First-principles data

With rigid-ion Morse (force field), we obtain for a (110) slab of rock-salt SrO [Fm-3m] (7.2 Å thin film) a surface formation energy of 1.09 J/m2. With PBE+D3(BJ), we obtain for Al substituting for Ti in 1T-TiS2 [P-3m1] (1 in 9) a density of states within about 0.4 eV of the Fermi energy of 0.188 states/eV per atom. With SevenNet-0 (machine-learned potential), we obtain for In2TeS [Pmn21] an enthalpy of formation of -0.39 eV per atom. Calculations on zircon-type ScAsO4 [I41/amd] with DFT-LDA (remark: doubtful: it includes the strain energy of another functional's geometry) yield an enthalpy of formation of -2.46 eV per atom. With GGA-PBE, we obtain for Al2AsSb [P3m1] (remark: doubtful: the gap is so narrow that the bands may be inverted) a hole effective mass mh* harmonically averaged over directions of 0.201 m_0. When the (110) surface of InP (F-43m) is measured, the surface energy is 0.86 J/m² ((110) face, fracture surface energy). Calculations on the (110) surface of zinc-blende InP [F-43m] (12.6 Å film) with PET-OMat-S (machine-learned potential) yield a surface formation energy of 0.58 J/m2. With rev-vdW-DF2, we obtain for a B-for-N substitution (B(N)) (next to 6 Ti) in TiZrCN [R3m] (25% B doping) a density of states within about 0.4 eV of the Fermi energy of 0.287 states/eV per atom. Calculations on a (010) slab of Rh2Cu3Al5 [Cm] (4.1 Å thin film) with r²SCAN yield a density of states within about 0.2 eV of the Fermi energy of 0.470 states/eV per atom. With DFT-LDA, we obtain for a neutral Co antisite on the Ni site (Co(Ni)) in CoNiSi4 [Pmmn] (cell size N_atoms = 24) a density of states within about 0.4 eV of the Fermi energy of 0.235 states/eV per atom. Calculations on a (10-10) slab of wurtzite AlAs [P6_3mc] (10.4 Å thin film) with rev-vdW-DF2 (remark: doubtful: it includes the strain energy of another functional's geometry) yield a surface formation energy of 0.79 J/m2. Calculations on a Si-for-P substitution (Si(P)) (site 1 of 3) in a sheet of GeP (1-in-18 replacement) with r2SCAN+D3(BJ) yield a total magnetic moment per cell of 1 μB and a largest local magnetic moment (spin contribution) of 0.224 μB. Calculations on BaSrTi2O6 [I4mm] with GGA-PBEsol yield a lattice parameter a of 5.558 Å and a c of 7.954 Å. Calculations on Al2GaTe2S2 [Pm] with GGA-PBE yield a CBM effective mass of 0.69 m_0. With GGA-PBE, we obtain for BeHg2Zn2Te5 [R3m] an enthalpy of formation of -0.26 eV per atom. Calculations on a sheet of SnPtS4 [P2/m] (2 layers) with PBE+D3(BJ) yield a cleavage energy Ecl of 0.44 J/m2. Calculations on PtPdTe2Se2 [Pm] with DFT-LDA yield a density of states within about 0.4 eV of the Fermi energy of 0.394 states/eV per atom. With r²SCAN, we obtain for a Pb-for-Al substitution (Pb(Al)) in InAlSb2 [R3m] (1-in-7 replacement) (remark: doubtful) a total magnetic moment per cell of 0.248 μB and a largest local magnetic moment (spin contribution) of 0.020 μB. Calculations on TiHfCN [R3m] with GGA-PBEsol yield an enthalpy of formation of -1.44 eV per atom. With r²SCAN, we obtain for a Fe-for-Si substitution (Fe(Si)) (site 2 of 2) in SnSi5C6 [P31m] (1-in-15 replacement) a total magnetic moment per cell of 4 μB and a largest local magnetic moment (spin contribution) of 3.304 μB. Calculations on Ti2CN [R-3m] with DFT-LDA yield a density of states within about 0.4 eV of the Fermi energy of 0.316 states/eV per atom. Experiment gives BaSnO3 (Pm-3m) a longitudinal speed of sound of 6150 m/s, or 6.15 km/s (cubic, single crystal, 298 K, flux-grown), a transverse speed of sound of 3.814 km/s (polycrystal, 95% dense, ultrasonic pulse-echo) and a Debye temperature of 497 K (single crystal, calorimetric, flux-grown, undoped). With GGA-PBEsol, we obtain for cubic BaSnO3 a longitudinal sound velocity vl (polycrystalline) of 6.244 km/s, a polycrystalline shear wave velocity of 3.676 km/s and a Debye temperature ΘD from the average sound velocity of 501.9 K. With GGA-PBEsol, we obtain for a 2D sheet of WMoTe4 a mean nearest-neighbour distance of 2.702 Å, a thickness d from the bottommost to the topmost atom of 3.612 Å, a lattice parameter a of 3.487 Å, a unit cell dimension b of 6.038 Å and a mean nearest-neighbour (NN) distance of tellurium for a coordination number of 3 of 2.704 Å. With rVV10, we obtain for Au substituting for Cu in Cu [Fm-3m] (1 in 27) (remark: doubtful: it includes the strain energy of another functional's geometry) a substitutional energy of 0.11 eV. With GGA-PBEsol, we obtain for a (100) slab of Zr3Ga2 [P4/mbm] (3.6 Å thin film) a mean nearest-neighbour distance of 2.770 Å, a film thickness measured between the outermost atomic centers of 2.143 Å and a smallest interatomic separation of 2.653 Å. With GGA-PBE, we obtain for CoAg [P-6m2] a density of states within about 0.2 eV of the Fermi energy of 1.008 states/eV per atom, a mean Fermi velocity ⟨vF⟩ of 3.410 10⁵ m/s, a spin polarization near the Fermi level of -70.57 % and a largest local magnetic moment (spin contribution) of 1.852 μB. With r²SCAN, we obtain for a (010) slab of GaAl2Bi3 [Imm2] (13.5 Å thin film) a mean nearest-neighbour distance of 2.747 Å, a film thickness measured between the outermost atomic centers of 11.85 Å and a smallest interatomic separation of 2.728 Å. Calculations on a neutral vacant Te site (Va(Te)) in HfMoS3Te [P3m1] (24-atom supercell, elemental reference states) with rev-vdW-DF2 yield a defect formation energy of 2.58 eV. With GGA-PBE, we obtain for a Cd-for-Ga substitution (Cd(Ga)) (site 2 of 3) in Ga3AsP2 [P2_1] (1-in-12 replacement) (remark: doubtful: it includes the strain energy of another functional's geometry) a substitutional energy of 1.32 eV. Calculations on a P-for-S substitution (P(S)) (3-fold site) in a sheet of Bi2S3 (4.76% P doping) with GGA-PBEsol yield a total magnetic moment per cell of 0.999 μB and a largest local magnetic moment (spin contribution) of 0.103 μB. With r2SCAN+D3(BJ), we obtain for Bi substituting for S (site 1 of 4) in NbMoS4 [Cm] (1 in 24) a density of states within about 0.4 eV of the Fermi energy of 0.373 states/eV per atom. With SevenNet-l3i5 (machine-learned potential), we obtain for a neutral O interstitial defect (O(i)) in ZrSi5N8 [I-4] (28-atom supercell, elemental reference states) a defect formation energy of 0.24 eV. When MgO (Fm-3m) is measured, the ionisation energy is 6.7 eV (MIES). Calculations on the (001) surface of MgO [Fm-3m] (8.5 Å film) with PW91 yield a VBM depth below vacuum of 5.29 eV.